crystal  space group  system  method  remark  result  experiment
H12CuSnN2O6  P-1  -1.5% biaxial strain in the (100) plane  r2SCAN+D3(BJ)  -  volume per atom 7.3 Å^3/atom  unstrained H12CuSnN2O6 (P-1): volume = 7.88 Å³/atom (diffraction)
ordered GaP0.25As0.75  Amm2  -3% biaxial strain in the (001) plane  r2SCAN+rVV10  -  volume per atom 21.1 Å^3/atom  -
In6N5P  Cm  -  DFT (PBEsol)  -  volume per atom 16.9 Å^3/atom  -
B2 PtZr  -  -  DFT-LDA  -  volume per atom 17.8 Å^3/atom  volume = 18.13 Å³/atom (diffraction)
In5Cl9  R-3c  +2.4% biaxial strain in the (0001) plane  PET-OMAD-S (machine-learned potential)  -  volume per atom 28.1 Å^3/atom  unstrained In5Cl9 (R-3c): volume = 28.01 Å³/atom (diffraction)
PdRuSi4  R-3m  -1% biaxial strain in the (0001) plane  MACE-MPA-0 (machine-learned potential)  doubtful: it relaxed to a cell whose proportions differ from the given one's by over 8%  volume per atom 15.8 Å^3/atom  -
AlGa5N6  R3  -1.6% uniaxial strain along [0001]  DFT (PBE)  -  calculated smallest direct gap 2.126 eV  -
ordered Ga0.5Al0.5N  P3m1  P3m1 order with 50% unlike pairs  HSE06@PBE  -  calculated band-gap energy 4.22 eV  -